First-principles data

DFT-LDA gives a nanosheet of AuHO2 in Pmn21, #31 (1L nanosheet) (remark: doubtful) an electron affinity χ of 5.62 eV. PET-OMat-S (machine-learned potential) gives the (100) face of Ga2InN3 in Cmc21, #36 (5.0 Å thick film) a γ_surf of 1.56 J m⁻². DFT (PBE) predicts that substitutional nitrogen on the oxygen site (N_O) (next to 2 Zr) in ZrNbO4 in P-4m2, #115 (sublattice concentration 1/16) has a cell parameter a of 3.585 Å, a lattice parameter c of 5.237 Å, an average bond length at the dopant site (2 nearest neighbors) of 2.088 Å and an atomic volume change ΔΩ/Ω_0 of 0.703 %. optB86b-vdW predicts that HfZrS4 in C2/m has a calculated band-gap energy of 0.71 eV. DFT (PBEsol) gives substitutional zinc on the gold site (Zn_Au) (site 1 of 3) in Sn2CuAu in R3, #146 (sublattice concentration 1/6) a D(E) averaged from about 0.4 eV below to about 0.4 eV above E_F of 0.347 states/eV per atom. DFT (PBE) predicts that MoHfCN in P3m1, #156 has a D(E) averaged from about 0.4 eV below to about 0.4 eV above E_F of 0.372 states/eV per atom. PBE+D3(BJ) predicts that Bi substituting for Sn (site 2 of 2) in ZrSn2SSe5 in P3m1 (1 in 8) has an energy of substitution of 0.93 eV. DFT (PBE) predicts that the (010) face of NbTaO5 in Cm, #8 (5.8 Å thick film) has an avg. NN distance r_NN of 1.873 Å, a distance between the top and bottom atomic planes of the slab of 5.171 Å and a shortest interatomic distance d_min of 1.796 Å. DFT (PBEsol) gives the (11-20) surface of 4H-ZnS in P63mc (5.7 Å film) an electron affinity χ of 3.48 eV. Measurements on ZnS (cubic, F-43m) find an electron affinity of 3.9 eV (298 K). PW91 gives the (010) surface of Ti2N2O in Cmc21 (9.1 Å film) an ionization potential (IP) of 4.39 eV. SevenNet-l3i5 (machine-learned potential) gives the (0001) face of C40 TaSi2 in P6222, #180 (4.4 Å thick film) a γ_surf of 1.60 J m⁻². MACE-MPA-0 (machine-learned potential) gives the (110) face of rutile HfO2 (10.4 Å thick film) a γ_surf of 1.00 J m⁻². DFT (PBE) predicts that Al12Ni2Rh6Ru3Ir in Fmm2, #42 has an average nearest-neighbor distance around Ir (CN = 8) of 2.603 Å. DFT (PBE) gives Ga2InScO6 in R3, #146 a cell parameter a of 5.280 Å and a lattice parameter c of 14.01 Å. PET-OMat-S (machine-learned potential) gives Fe substituting for Si (site 1 of 4) in GeSi2N4 in Pm (1 in 8) an energy of substitution of 4.87 eV. r2SCAN meta-GGA gives a neutral vacancy on the nitrogen sublattice (V_N) (next to 2 Mo and 4 W) in ordered W0.5Mo0.5N in Pmc21, #26 (32-atom cell, chemical potentials of the pure elements) a ΔE_f of 2.09 eV. DFT (PBE) gives ordered Ta0.5Nb0.5P in Pmm2, #25 a D(E) averaged from about 0.4 eV below to about 0.4 eV above E_F of 0.230 states/eV per atom. DFT-LDA predicts that SnZnO3 in R32, #155 has a m_e* of 0.19 m0. HSE06@PBE predicts that a nanosheet of WSSe in P-3m1, #164 (2 monolayers) has a calculated band-gap energy of 1.58 eV. Measurements on WSSe (P3m1) find an optical gap of 1.9 eV (film, 1 layer, 0 K, photoluminescence). DFT (PBE) predicts that the (100) surface of Cu3Sn in Pmmn (8.7 Å film) has a γ_surf of 0.84 J m⁻². DFT-LDA gives the (001) face of GaZrH3 in Cmcm, #63 (5.5 Å thick film) a calculated band-gap energy of 0.00 eV. DFT (PBE) gives the (110) face of NiW in P4/mmm, #123 (7.5 Å thick film) (remark: doubtful: it includes the strain energy of another functional's geometry) a γ_surf of 2.72 J m⁻². SCAN gives NbC in P63/mmc, #194 a D(E) averaged from about 0.4 eV below to about 0.4 eV above E_F of 0.423 states/eV per atom. PBE+D3(BJ) gives a sheet of Ta4MoS10 in Cm (2 layers) a vacuum work function of 5.89 eV.